{"compound": "CsRbSr2As2", "space_group": "P4mm", "method": "LDA", "mean atomic volume [Å3/atom]": 37}
{"compound": "HfTiSi", "space_group": "P4/nmm", "method": "PBEsol", "remark": "without LO-TO splitting", "ω_max(Γ) [cm⁻¹]": 366}
{"compound": "HfFeNiSi2", "space_group": "I-4m2", "method": "MS-B86bl", "N(E) within ~0.2 eV of E_F [states/eV per atom]": 0.456}
{"compound": "K2HfF4BrCl", "space_group": "Cm", "system": "P = 1.5 GPa", "method": "HSE06", "calculated minimum direct energy gap [eV]": 6.690}
{"compound": "Sn3S2Se4", "space_group": "P3m1", "system": "+1% [0001] uniaxial strain", "method": "PBEsol+D3(BJ)", "calculated VBM–CBM gap [eV]": 0.6}
{"compound": "Ga4PN2Sb", "space_group": "P-4m2", "method": "r2SCAN", "ρ [g cm⁻³]": 5.571, "average nearest-neighbor distance [Å]": 2.145, "lattice parameter a [Å]": 3.573, "cell parameter along the c axis [Å]": 10.73, "mean first-shell distance ⟨R⟩ for the Ga site [Å]": 2.128}
{"compound": "Ta5Mo", "space_group": "P-1", "method": "HSE06", "calculated VBM–CBM gap [eV]": 0.0}
{"compound": "Zr2Cu3", "space_group": "P4/nmm", "method": "MACE-MPA-0 (machine-learned potential)", "minimum optical phonon frequency ω_min at the Γ point (imaginary modes negative) [cm⁻¹]": 53.10}
{"compound": "Al2TaNbO8", "space_group": "Immm", "method": "AM05", "orientationally averaged effective hole mass (harmonic average) [m_e]": 1.651}
{"compound": "In2Al3N5", "space_group": "R-3m", "system": "-1% uniaxial strain along [11-20]", "method": "PET-OMAD-S (machine-learned potential)", "mean atomic volume [Å3/atom]": 10}
{"compound": "MgTi2Sn", "space_group": "P4/mmm", "method": "LDA", "mean atomic volume [Å3/atom]": 17}
{"compound": "Ba3Lu4O9", "space_group": "R32", "system": "(0001) in-plane biaxial strain of +1%", "method": "M06-SX", "calculated VBM–CBM gap [eV]": 4.7, "experiment": "unstrained Ba3Lu4O9 (R3): band gap = 5.64 eV (powder, diffuse reflectance)"}
{"compound": "AlB2-type CrB2", "space_group": "P6/mmm", "method": "r²SCAN+rVV10", "magnetic moment per atom [μB/atom]": 0.7}
{"compound": "La2GaTe", "space_group": "Cmcm", "method": "r2SCAN", "mean atomic volume [Å3/atom]": 32}
{"compound": "Pb2Ge2S3Se", "space_group": "R-3m", "method": "PBEsol", "G_VRH [GPa]": 39.39, "VRH-averaged elastic modulus E [GPa]": 97.88, "elastic stiffness constant C11 [GPa]": 110.0, "elastic stiffness constant C12 [GPa]": 27.66, "elastic stiffness constant C13 [GPa]": 48.56, "elastic stiffness constant C33 [GPa]": 101.5}
{"compound": "BaAl2B2O7", "space_group": "R32", "method": "DD-PBE0", "calculated VBM–CBM gap [eV]": 6.0, "experiment": "optical gap = 6.19 eV"}